Computed values

Within GGA-PBEsol, Hf₄AgC₂S (space group P6̄m2) is found to have an atomic volume of 15.4 Å³/atom.
Cu₂ZnGeS₃Te (space group Cm) ([001]–[010] shear strain: +4.5%) was studied in SevenNet-l3i5+D3(BJ) (machine-learned potential), where its lowest zone-center optical phonon frequency (negative if imaginary) equals 59.98 cm⁻¹.
Within HSEsol, MgPt (space group P4/mmm) is found to have an atomic volume of 15.1 Å³/atom.
ZrNi₄Zn (space group F4̄3m) was studied in PBEsol+DMFT, where its maximum PM-phase persistent d-shell moment equals 0.072 μB, its instantaneous d-shell moment (maximum over sites) equals 1.003 μB and its quasiparticle mass enhancement factor m*/m_b equals 1.388.
L12 TiNi3 (space group Pm-3m) was studied in LDA, where its density of electronic states g(E) within roughly 0.2 eV on either side of the Fermi level equals 0.458 states/eV per atom, its mean magnitude of the group velocity on the Fermi surface equals 1.997 10⁵ m/s, its polycrystalline shear modulus in the Voigt-Reuss-Hill approximation equals 114.0 GPa, its E_Hill equals 294.5 GPa, its C11 equals 348.8 GPa and its C12 equals 179.8 GPa.
Within GAM, Sn4GeTe5 (space group R-3m) is found to have a polycrystalline shear modulus in the Voigt-Reuss-Hill approximation of 23.37 GPa, an E_Hill of 55.92 GPa, a C11 of 59.85 GPa, a C12 of 12.89 GPa and a C13 of 19.17 GPa.
Within LDA, L12 trititanium aluminide is found to have an atomic volume of 15.5 Å³/atom. As measured, Ti3Al (P63/mmc) has a volume of 16.72 Å³/atom (300 K, diffraction).
Within GGA-PBEsol, stannite Cu₂CdSiTe₄ ((110)-plane biaxial strain: +3%) is found to have an atomic volume of 28.3 Å³/atom.
KNa₂CuO₂ (space group I4/mmm) was studied in SevenNet-l3i5 (machine-learned potential), where its atomic volume equals 17.2 Å³/atom.
alpha-SnS (space group Pnma) (-3.6% biaxial strain in the (010) plane) was studied in WC, where its calculated band gap E_g equals 0.80 eV. Experiment gives unstrained SnS (orthorhombic, Pnma) a band gap of 1.09 eV (300 K, direct).
Ga₇P₃As₂Sb₂ (space group R3m) was studied in GGA-PBEsol, where its polycrystalline shear modulus in the Voigt-Reuss-Hill approximation equals 40.96 GPa, its E_Hill equals 102.2 GPa, its C11 equals 128.2 GPa, its C12 equals 39.67 GPa, its C13 equals 33.02 GPa and its C33 equals 140.5 GPa.
In₄PAsSb₂ (space group P3m1) was studied in AM05, where its atomic volume equals 30.8 Å³/atom.
Within GGA-PBEsol, Cs2SnBr2Cl2I2 (space group Fmmm) (remark: doubtful) is found to have a direction-averaged optical dielectric constant of 3.843 and a directionally averaged long-wavelength refractive index of 1.960.
Na2CsNbO4 (space group I-42m) (-2% biaxial strain in the (001) plane) was studied in vdW-DF3-opt2 (remark: without LO-TO splitting), where its highest phonon wavenumber at q = 0 (without LO–TO splitting) equals 796 cm⁻¹.
BaLaTi₂O₅ (space group P4/mmm) was studied in MACE-MPA-0 (machine-learned potential) (remark: without LO-TO splitting), where its highest phonon wavenumber at q = 0 (without LO–TO splitting) equals 438 cm⁻¹.
Within r²SCAN, CsMg₄SbBi₂ (space group P4/mmm) (remark: doubtful) is found to have a direction-averaged optical dielectric constant of 8.430 and a directionally averaged long-wavelength refractive index of 2.904.
Within r²SCAN, full-Heusler ZrRu₂Sn ((001)-plane biaxial strain: -1%) is found to have a lowest zone-center optical phonon frequency (negative if imaginary) of 186.6 cm⁻¹.
Al3BN3Sb (space group P3m1) was studied in MACE-MPA-0 (machine-learned potential), where its atomic volume equals 12.5 Å³/atom.
Within HSE, CaPtGe (space group Imm2) is found to have a lowest zone-center optical phonon frequency (negative if imaginary) of 74.30 cm⁻¹.
stannite CZGS (space group I4̄2m) was studied in SevenNet-0 (machine-learned potential), where its atomic volume equals 19.1 Å³/atom.
KLiTlTaSe₄ (space group I222) was studied in HSE, where its calculated smallest valence-to-conduction band gap at the same k-point equals 2.869 eV and its hole eff. mass (directional harmonic avg.) equals 1.012 mₑ.
Within r²SCAN, Al₄SiO₈ (space group C2/m) is found to have a hole eff. mass (directional harmonic avg.) of 5.904 mₑ.
Within r²SCAN, MgZn2WN4 (space group I-42m) is found to have an electron effective mass m* of 0.65 mₑ.
rubidium hexafluorotantalate(V) (space group Fm3̄m) was studied in GGA-PBEsol, where its Poisson's ratio (Hill) equals 0.351.
Within PET-MAD-S 1.6 (machine-learned potential), Ca₂Ir₂GaSi (space group P4mm) is found to have an atomic volume of 20.6 Å³/atom.
Lu2InBiO6 (space group R3) was studied in r²SCAN, where its atomic volume equals 14.1 Å³/atom.
Ti2V3Cu (space group R-3m) was studied in r²SCAN, where its lowest zone-center optical phonon frequency (negative if imaginary) equals 118.1 cm⁻¹.
Within BEEF-vdW, 4H-ZnS (space group P63mc) is found to have a calculated smallest valence-to-conduction band gap at the same k-point of 2.104 eV. Measurements on it find a band gap of 3.85 eV (4H).
ordered Mg₀.₂₅Cd₀.₇₅Te (space group P3m1) (+1% [11̄00] uniaxial strain) was studied in RS-DDH, where its calculated band gap E_g equals 1.88 eV.
Within r²SCAN, Al₂NP (space group Pmc2₁) (-1.5% [010] uniaxial strain) is found to have an atomic volume of 14.6 Å³/atom.
Within r²SCAN, BeHgCdS₃ (space group Imm2) is found to have a lowest zone-center optical phonon frequency (negative if imaginary) of 24.38 cm⁻¹.
Ti₂TaW₅ (space group C2/m) ((001)-plane biaxial strain: +3%) was studied in EAM (force field) (remark: without LO-TO splitting), where its highest phonon wavenumber at q = 0 (without LO–TO splitting) equals 284 cm⁻¹.